Compound & Symmetry & System & Theory & Remark & Result & expt. \\
\hline
CoCu$_{2}$ & C2/m, monoclinic & - & PBE & - & mean distance from the Co site to its 12 nearest neighbours 2.541 Å & - \\
PtPdNi2Ge4 & Pm & +2.4% biaxial strain in the (001) plane, other dimensions held & PBE & - & density of states within about 0.2 eV of the Fermi level 0.281 states/eV per atom & - \\
cubic Sr$_{2}$MgWO$_{6}$ & - & - & PBEsol & doubtful & hole mass (harmonic mean over directions) 1.313 m_e & - \\
Sb & P6$_{3}$/mmc, hexagonal & - & MS2 & - & volume 28.4 Å³ per atom & Sb (R-3m): volume 30.21 Å³/atom (299 K, diffraction) \\
KLaZr2O6 & I-42m & -2.4% biaxial strain in the (001) plane & PBEsol & - & electron effective mass 1.10 electron masses & - \\
Al4P3As & Amm2 & - & SevenNet-l3i5 (machine-learned potential) & without LO-TO splitting & highest zone-center phonon 403 cm⁻¹ & - \\
MgAl$_{2}$O$_{4}$ spinel & Fd$\bar{3}$m, cubic & -1.5% isotropic strain within the (001) plane & PET-OMat-S (machine-learned potential) & - & energy relative to the unstrained cell 3.591 meV/atom; mean in-plane stress, positive in tension -3.760 GPa & - \\
SrCoTeO$_{2}$ & P4/mmm, tetragonal & - & PBEsol & doubtful: it includes the strain energy of another functional's geometry & formation energy -0.67 eV per atom & - \\
FeCoNi & P3m1 & - & MACE-MPA-0 (machine-learned potential) & - & volume 11.3 Å³ per atom & - \\
AuBr & - & sheet, +6% uniaxial strain in its plane, at right angles to a shortest lattice vector, other dimensions held & PBEsol & - & computed band gap 2.07 eV & - \\
NbWSe$_{3}$Te & P3m1, trigonal & -1% isotropic strain within the (0001) plane & vdW-DF & - & density of states within about 0.2 eV of the Fermi level 0.520 states/eV per atom & - \\
HfV$_{3}$Si$_{8}$ & Amm2, orthorhombic & +0.75% [001] uniaxial strain & rSCAN & - & computed band gap 0.00 eV & - \\
Hf$_{3}$ZrCN$_{3}$ & Pm, monoclinic & +2.4% [100] uniaxial strain & PBEsol & - & longest distance from C to its first shell of neighbours 2.283 Å; mean transverse strain -0.412 % & - \\
NiAl$_{2}$In & P2/m, monoclinic & +2.4% isotropic strain within the (001) plane & PBE & - & density of states within about 0.2 eV of the Fermi level 0.319 states/eV per atom; mean in-plane stress, positive in tension 2.999 GPa & - \\
ordered Sn$_{0.5}$Ge$_{0.5}$C$_{7}$ & P$\bar{4}$m2, tetragonal & - & LDA & - & computed smallest direct gap 2.119 eV & - \\
Cd3Hg3SSe5 & P3m1 & - & MACE-MPA-0+D3(BJ) (machine-learned potential) & - & elastic constant C44 9.07 GPa; Poisson's ratio (Hill average) 0.392; longitudinal speed of sound in a polycrystal 3.010 km/s; transverse speed of sound in a polycrystal 1.266 km/s; elastic Debye temperature 139.3 K & - \\
Mg2CdPb & F-43m & - & r²SCAN & doubtful & mean Fermi velocity 9.116 10⁵ m/s & - \\
Mg$_{2}$Ni$_{3}$P & R$\bar{3}$m, rhombohedral & +1.5% [0001] uniaxial strain & LDA & - & density of states within about 0.2 eV of the Fermi level 0.514 states/eV per atom & - \\
TaWN2 & Pmm2 & - & PBEsol & - & lowest optical phonon at the zone centre (negative if imaginary) 142.6 cm⁻¹ & - \\
NaTaS$_{3}$ & Amm2, orthorhombic & - & PBEsol & - & volume 22.0 Å³ per atom & - \\
Pb2ScNbO6 & Pmm2 & - & MACE-MPA-0 (machine-learned potential) & doubtful: it includes the strain energy of another functional's geometry & formation energy -2.39 eV per atom & - \\
MnP-type FeP & Pnma & +3.38% shear strain between [010] and [001] & PW91 & doubtful & density of states within about 0.2 eV of the Fermi level 0.287 states/eV per atom & - \\
LiBO$_{2}$ & P2$_{1}$/c, monoclinic & - & PBEsol & - & lattice constant a 5.847 Å; lattice constant b 4.368 Å; lattice constant c 6.405 Å; density 2.232 g/cm³; mean distance to the nearest neighbour 1.499 Å; β of the conventional cell 115.2 ° & a = 5.853, b = 4.346 Å (monoclinic, infinite BO2 chains, single crystal, P2_1/c setting, single-crystal XRD, on the paper's own axes), density 2.18 g/cm³ \\
PdCu3As2 & P-4m2 & - & MACE-MPA-0 (machine-learned potential) & - & elastic constant C44 6.09 GPa & - \\